DFT results

compound & space group & case & functional & remark & result & experiment \\
\hline
monoclinic HfMnO$_4$ & P2/c, no. 13 & - & HSE06 & not the ground state & calculated largest energy gap near the Fermi level 2.756 eV; calculated energy gap between occupied and unoccupied states 2.756 eV; largest local spin magnetic moment μ$_{spin}$ 2.696 μB & - \\
K2NiF4-type barium orthostannate & - & tin-site silver (AgSn), 1-in-5 replacement & PBEsol & - & calculated largest energy gap near the Fermi level 1.964 eV; calculated energy gap between occupied and unoccupied states 0.107 eV & - \\
triclinic In$_3$B$_2$As$_4$Sb & P1, no. 1 & arsenic-site selenium (SeAs) (site 2 of 4), 1-in-16 replacement & r²SCAN & - & calculated largest energy gap near the Fermi level 0.248 eV; calculated energy gap between occupied and unoccupied states 0.000 eV & - \\
monoclinic Ba$_2$OsHO$_6$ & Cm, no. 8 & neutral oxygen vacancy (VO) (site 1 of 5), simulation box of 30 atoms & r2SCAN+rVV10 & not the ground state & calculated largest energy gap near the Fermi level 0.784 eV; calculated energy gap between occupied and unoccupied states 0.196 eV & - \\
orthorhombic Ga$_6$AlAsSb$_6$ & Imm2, no. 44 & - & HSE06 & - & calculated largest energy gap near the Fermi level 0.904 eV; calculated energy gap between occupied and unoccupied states 0.904 eV & - \\
alpha-silicon nitride & - & silicon-site niobium (NbSi) (site 2 of 2), 1-in-24 replacement & r²SCAN & - & calculated largest energy gap near the Fermi level 2.602 eV; calculated energy gap between occupied and unoccupied states 0.597 eV & undoped Si3N4 (P31c): optical gap 5.6 eV (powder, diffuse reflectance edge) \\
tetragonal LiCdPSe$_4$ & I$\bar{4}$, no. 82 & lithium-site zinc (ZnLi), 1-in-5 replacement & optB88-vdW & - & calculated largest energy gap near the Fermi level 1.728 eV; calculated energy gap between occupied and unoccupied states 0.000 eV & - \\
ZnMoO4 & P2/c & - & HISS & - & calculated largest energy gap near the Fermi level 4.502 eV; calculated energy gap between occupied and unoccupied states 4.502 eV & band gap 3.17 eV (powder, diffuse reflectance) \\
triclinic BiN$_9$ & P$\bar{1}$, no. 2 & neutral nitrogen vacancy (VN) (site 9 of 9), simulation box of 40 atoms & DD-PBE0 & - & calculated largest energy gap near the Fermi level 2.050 eV; calculated energy gap between occupied and unoccupied states 1.396 eV; total spin magnetic moment of the cell 1 μB; largest local spin magnetic moment μ$_{spin}$ 0.194 μB & - \\
MgCd6HgTe8 & P1 & neutral Te vacancy (site 1 of 8), 32-atom cell & r2SCAN+D3(BJ) & - & calculated largest energy gap near the Fermi level 1.119 eV; calculated energy gap between occupied and unoccupied states 1.119 eV & - \\
monoclinic ordered In$_{0.5}$Ga$_{0.5}$Se$_{0.625}$Te$_{0.375}$ & Pm, no. 6 & neutral tellurium-on-selenium antisite (TeSe) (site 2 of 5), simulation box of 32 atoms & LDA & - & calculated largest energy gap near the Fermi level 0.323 eV; calculated energy gap between occupied and unoccupied states 0.323 eV & - \\
tetragonal LuScCu$_2$O$_2$Se$_2$ & P4mm, no. 99 & - & HSE06 & - & calculated largest energy gap near the Fermi level 2.229 eV; calculated energy gap between occupied and unoccupied states 2.229 eV & - \\
orthorhombic HfGeSi$_2$O$_8$ & Immm, no. 71 & - & r²SCAN & - & calculated largest energy gap near the Fermi level 3.312 eV; calculated energy gap between occupied and unoccupied states 3.312 eV & - \\
monoclinic ordered Mg$_{0.4}$Cd$_{0.6}$Se$_{0.6}$Te$_{0.4}$ & Cm, no. 8 & neutral tellurium-on-selenium antisite (TeSe) (site 3 of 3), simulation box of 30 atoms & PBEsol0 & - & calculated largest energy gap near the Fermi level 1.923 eV; calculated energy gap between occupied and unoccupied states 1.923 eV & - \\
monoclinic ordered Cd$_{0.75}$Zn$_{0.25}$Se$_{0.75}$Te$_{0.25}$ & Pm, no. 6 & neutral selenium vacancy (VSe) (site 1 of 3), simulation box of 32 atoms & B1WC & - & calculated largest energy gap near the Fermi level 2.064 eV; calculated energy gap between occupied and unoccupied states 2.064 eV & - \\
triclinic Li$_3$IrO$_4$ & P$\bar{1}$, no. 2 & - & M06-SX & doubtful & calculated largest energy gap near the Fermi level 2.623 eV & - \\
monoclinic arsenic(III) selenide & P2$_1$/c, no. 14 & selenium-site sulfur (SSe) (site 1 of 3), 1-in-24 replacement & r2SCAN+D3(BJ) & - & calculated largest energy gap near the Fermi level 1.572 eV; calculated energy gap between occupied and unoccupied states 1.572 eV & undoped As2Se3 (P21/c): band gap 1.8 eV \\
Tl2PbZrSe4 & C2/c & - & DD-PBE0 & - & calculated largest energy gap near the Fermi level 0.995 eV; calculated energy gap between occupied and unoccupied states 0.995 eV & - \\
tetragonal SrLu$_2$O$_4$ (strontium lutetium oxide) & I4$_1$/amd, no. 141 & oxygen-site chlorine (ClO), 1-in-16 replacement & HSE06 & - & calculated largest energy gap near the Fermi level 4.694 eV; calculated energy gap between occupied and unoccupied states 0.000 eV & - \\
monoclinic Ag$_2$CdSiSe$_2$Te$_2$ & C2, no. 5 & silver-site zinc (ZnAg), x_Zn = 25% & r²SCAN & - & calculated largest energy gap near the Fermi level 0.448 eV; calculated energy gap between occupied and unoccupied states 0.000 eV & - \\
triclinic LiHFeAsO$_5$ & P$\bar{1}$, no. 2 & - & r²SCAN & not the ground state & calculated largest energy gap near the Fermi level 1.344 eV; calculated energy gap between occupied and unoccupied states 1.344 eV & - \\
InAl3P2Sb2 & Cmm2 & - & DD-r2SCANH & - & calculated largest energy gap near the Fermi level 1.286 eV; calculated energy gap between occupied and unoccupied states 1.286 eV & - \\
cubic Tl$_2$ReCl$_6$ & Fm$\bar{3}$m, no. 225 & chlorine-site tellurium (TeCl), 1-in-24 replacement & HSE06 & not the ground state; doubtful: the cell's symmetry or starting geometry may have kept it from a lower structure & calculated largest energy gap near the Fermi level 1.041 eV & - \\
monoclinic Ag$_2$SiS$_3$ & P2$_1$/c, no. 14 & silver-site platinum (PtAg) (4-fold site), x_Pt = 12.5% & HSE06 & - & calculated largest energy gap near the Fermi level 1.282 eV; calculated energy gap between occupied and unoccupied states 1.282 eV; total spin magnetic moment of the cell 1 μB; largest local spin magnetic moment μ$_{spin}$ 0.454 μB & - \\